DFT results

We ran PET-OMat-S (machine-learned potential) on BaNi2As2 [C2/m] and found that its V/N is 20.4 A^3/atom.
We ran PBE+D3 on low quartz (silicon dioxide) and found that its V/N is 12.6 A^3/atom. Measurements on it find a volume of 12.62 Å³/atom (diffraction).
We ran SevenNet-0 (machine-learned potential) on rhombohedral Al$_{3}$InO$_{6}$ [R3, #146] and found that its V/N is 9.7 A^3/atom.
We ran r2SCAN meta-GGA on hcp copper and found that its V/N is 11.6 A^3/atom. Experimentally, Cu (Fm-3m) has a volume of 11.81 Å³/atom (diffraction).
When tetragonal Ag$_{3}$Al$_{5}$ [P4/mmm, #123] (+2% biaxial strain in the (001) plane) is calculated with r2SCAN meta-GGA, the V/N is 17.0 A^3/atom.
When rhombohedral Co$_{2}$NiPd [R$\bar{3}$m, #166] is calculated with MACE-MPA-0 (machine-learned potential), the V/N is 12.3 A^3/atom.
When MgCdZn2O4 [P1] (P1 order with 47% unlike pairs) is calculated with SevenNet-l3i5 (machine-learned potential), the V/N is 13.4 A^3/atom.
We ran DFT-LDA on tetragonal FeMn$_{3}$Pt$_{12}$ [P4/mmm, #123] and found that its V/N is 14.2 A^3/atom.
We ran PET-OMat-S+D3(BJ) (machine-learned potential) on tetragonal niobium arsenide (NbAs) [I4$_{1}$md, #109] and found that its V/N is 17.2 A^3/atom. Measurements on it find a volume of 17.39 Å³/atom (diffraction).
When trigonal C$_{3}$GeSi$_{3}$Sn [P3m1, #156] is calculated with DFT-LDA, the V/N is 13.7 A^3/atom.
We ran DFT (PBE) on SrCaRu2O6 [I-42m] (-0.5% biaxial strain in the (001) plane) and found that its V/N is 12.0 A^3/atom.
When A15 AuV$_{3}$ is calculated with DFT (PBEsol), the V/N is 13.9 A^3/atom. Experiment gives AuV3 (Pm-3m) a volume of 15.57 Å³/atom (diffraction).
When tetragonal Ca$_{2}$Ni$_{6}$P$_{5}$ [I4/mmm, #139] (+1.5% uniaxial strain along [001]) is calculated with MACE-MPA-0 (machine-learned potential), the V/N is 13.9 A^3/atom.
We ran DFT (PBEsol) on orthorhombic NiPd$_{2}$Sn [Pmmn, #59] and found that its V/N is 14.7 A^3/atom.
We ran r2SCAN+D3(BJ) on MgSnO2 [P21/m] and found that its V/N is 15.6 A^3/atom.
We ran DFT (PBEsol) on monoclinic AlGaP$_{2}$ [Cm, #8] (Cm order with 50% unlike pairs) and found that its V/N is 20.3 A^3/atom.
When IrNi2Au [Pmmm] (at 1.5 GPa) is calculated with SevenNet-0 (machine-learned potential), the V/N is 13.3 A^3/atom.
We ran PET-OMat-S (machine-learned potential) on orthorhombic CoFeNi$_{2}$ [Pmm2, #25] and found that its V/N is 11.0 A^3/atom.
We ran PET-OMAD-S (machine-learned potential) on trigonal C$_{6}$NbSi$_{3}$Ta$_{2}$ [P3m1, #156] and found that its V/N is 12.2 A^3/atom.
When diamond-cubic germanium is calculated with rev-vdW-DF2, the V/N is 23.9 A^3/atom. Experiment gives it a volume of 22.63 Å³/atom (298 K, diffraction).
When tetragonal PdRh [P4/mmm, #123] (-3.6% uniaxial strain along [110]) is calculated with DFT (PBEsol), the V/N is 13.9 A^3/atom.
We ran DFT (PBEsol) on tetragonal CGeSi$_{14}$ [P$\bar{4}$2m, #111] and found that its V/N is 18.8 A^3/atom.
We ran PET-OMat-S (machine-learned potential) on trigonal Ga$_{5}$In$_{3}$N$_{8}$ [P3m1, #156] and found that its V/N is 13.4 A^3/atom.
When Ga5AlAs6 [Cm] (+0.5% biaxial strain in the (001) plane) is calculated with DFT (PBE), the V/N is 24.1 A^3/atom.
We ran DFT (PBEsol) on anti-CdI2-type tantalum hemicarbide (+2.4% biaxial strain in the (0001) plane) and found that its V/N is 14.1 A^3/atom. In the lab, unstrained Ta2C (P-3m1) shows a volume of 13.77 Å³/atom (293 K, diffraction).
When Ru3Si2 [P-6m2] is calculated with DFT-LDA, the V/N is 14.2 A^3/atom.
When tetragonal LaLiO$_{6}$Ti$_{2}$ [I$\bar{4}$2m, #121] is calculated with DFT (PBEsol), the V/N is 11.1 A^3/atom.
We ran DFT-LDA on orthorhombic CoGeRuSi [Pmn2$_{1}$, #31] and found that its V/N is 12.8 A^3/atom.
When tetragonal Ba$_{2}$O$_{6}$SnZr [P4/mmm, #123] is calculated with DFT (PBE), the V/N is 15.2 A^3/atom.
We ran MACE-MPA-0 (machine-learned potential) on Ru4Pt2NiAl7 [P4mm] (-1.2% uniaxial strain along [110]) and found that its V/N is 13.5 A^3/atom.
We ran DFT (PBEsol) on hexagonal copper(II) oxide (CuO) [P6$_{3}$mc, #186] and found that its V/N is 11.0 A^3/atom. Measurements on CuO (C2/c) find a volume of 10.13 Å³/atom (diffraction).
We ran SevenNet-l3i5+D3(BJ) (machine-learned potential) on rhombohedral Al$_{2}$PSb [R3m, #160] (at 2 GPa) and found that its V/N is 23.6 A^3/atom.